We ran LDA on Y4Al2O9 in P21/c (compare: mixture) and found that its LDA equilibrium volume is 13.06 Å3/atom and its formation energy in the local density approximation is -3.746 eV per atom. Experimentally, it has a volume of 13.60 Å³/atom (293 K, diffraction).
We ran r2SCAN on orthorhombic Sr2SiO4 and found that its formation energy is -3.29 eV per atom. Experimentally, it has a formation enthalpy of -2270.5 kJ/mol (298 K).
We ran r2SCAN on K4Bi2O5 in P-1 and found that its bulk modulus B is 31 GPa.
We ran r2SCAN on the Cu2HgSnSe3S(11-1) surface in Cm and found that its surface energy σ is 0.39 J m-2.
When La2Mo3O12 in C2/c is calculated with r2SCAN, the shear modulus is 29 GPa and the Young's modulus is 75 GPa.
When an isolated As impurity in HfGe in Pnma is calculated with r2SCAN, the solution energy of As is -0.06 eV, the arsenic solution energy E_sol at saturation is 0.94 eV and the As-induced volume change per dopant atom is 1.4 Å³.
When delta-VN is calculated with r2SCAN, the density ρ is 6.05 g/cm3, the E_coh is 5.95 eV per atom and the DOS at the Fermi level is 0.801 per eV per atom. Experiment gives VN (Fm-3m) a density of 6 g/cm³ and a cohesive energy of 293 kcal/mol.
When SnGe4Te4Se in R3m is calculated with the study of doping limits (r2SCAN, against HSE06's band edges), the E_CBM − E_pin for n-type doping is 0.66 eV and the E_pin(p-type) − E_VBM is -0.36 eV.
We ran r2SCAN on Nb4Rh4P4H in Pm (ISPIN = 1) and found that its average volume per atom is 13.3 Å3/atom.
We ran r2SCAN on the UTi3Tc4(112) surface in Pmmm (remark: on (112), next to Tc and Ti) and found that its H2 dissociated-state energy with the fragments next to each other (r2SCAN meta-GGA) is -2.30 eV.
We ran HSE06 on Ag2Cd3Cl8 in C2/m and found that its theoretical lowest direct bandgap is 3.91 eV.
We ran r2SCAN on GdPt2In5Sn2 in I-4m2 and found that its theoretical electronic band gap is 0.00 eV.
When CaWO4 in I41/a is calculated with an optimally tuned hybrid (PBE-based, with a spin-orbit correction), the excess of the minimum direct energy gap over Eg as predicted by the optimally tuned hybrid is 0.00 eV.
When the Mo2Ga2C(0001) surface in P63/mmc is calculated with r2SCAN (remark: on (0001), nearest to Ga), the r2SCAN H2O* dissociation barrier is 0.33 eV, the H2O dissociated-state energy with the fragments next to each other (r2SCAN meta-GGA) is -1.55 eV and the r2SCAN transition-state energy for H2O dissociation is -0.358 eV.
When MnFe3Al4 in I4/mmm is calculated with r2SCAN, the bulk modulus B is 118 GPa.
When W5N6 in P63/mcm is calculated with r2SCAN+rVV10, the average volume per atom is 10.4 Å3/atom.